Computed values

Q: What does PBE+U give for V₃Ca₂RbO₁₀ (P4/mmm)?
A: The volume is 12.8 Å³/atom.

Q: What does SevenNet-l3i5 (machine-learned potential) give for Ru₂IrTiSi₄ (Pm)?
A: The volume is 13.6 Å³/atom.

Task: estimate the DFT (LDA) result for bismuth sodium titanate (P4mm) (at 4 GPa).
Answer: volume 11.3 Å³/atom

Task: estimate the DFT-PBEsol result for Ba₂TeSeO₆ (Pm).
Answer: volume 17.6 Å³/atom

Task: estimate the PET-OMat-S (machine-learned potential) result for PtCoTi₂Zr₂ (C2/m).
Answer: volume 17.2 Å³/atom

Q: What does WC give for PbCsClI₂ (Pmmm) (at 3 GPa)?
A: The volume is 36.9 Å³/atom.

Q: What does GFN1-xTB (tight binding) give for wurtzite gallium arsenide (P6₃mc)?
A: The volume is 24.1 Å³/atom.
As measured, GaAs (F-43m) has a volume of 22.59 Å³/atom (diffraction).

Q: What does DFT (LDA) give for Co₄YCeSi₄ (C2/m) (-1% biaxial strain in the (001) plane)?
A: The volume is 14.0 Å³/atom.

Task: estimate the PBE+D3 result for BiAuCa (F4̄3m).
Answer: volume 27.1 Å³/atom
When it is measured, the volume is 26.80 Å³/atom (diffraction).

Task: estimate the DFT-PBE result for ordered Hg₀.₅Mg₀.₅Se₀.₅Te₀.₅ (P4/mmm).
Answer: volume 25.8 Å³/atom

Task: estimate the DFT-PBEsol result for GaAlAsSb (R3m) (+2% biaxial strain in the (10-10) plane).
Answer: volume 26.5 Å³/atom

Q: What does MACE-MPA-0 (machine-learned potential) give for NbTaMgO₆ (P4̄2₁m) (-1.6% uniaxial strain along [001])?
A: The volume is 11.8 Å³/atom.

Task: estimate the WC result for Ruddlesden-Popper ZrSr₂O₄ (I4/mmm) (-1.6% uniaxial strain along [001]).
Answer: volume 15.2 Å³/atom

Q: What does rev-vdW-DF2 give for Ca2NBr (R-3m) (+2.25% biaxial strain in the (0001) plane)?
A: The volume is 20.7 Å³/atom.

Task: estimate the DFT (LDA) result for silver tantalate (R3̄c) (-1.5% uniaxial strain along [0001]).
Answer: volume 11.6 Å³/atom
When unstrained AgTaO3 (R3c) is measured, the volume is 12.10 Å³/atom (diffraction).

Task: estimate the rev-vdW-DF2 result for WMoTe4 (P-6m2).
Answer: volume 25.4 Å³/atom